Simulation summary

When enargite-type copper selenophosphate is calculated with HISS+SOC, the theoretical width of the largest electronic gap close to E_F is 1.854 eV and the theoretical highest occupied to lowest unoccupied eigenvalue gap is 1.854 eV. As measured, it has a band gap of 1.4 eV (powder, 295 K, diffuse reflectance).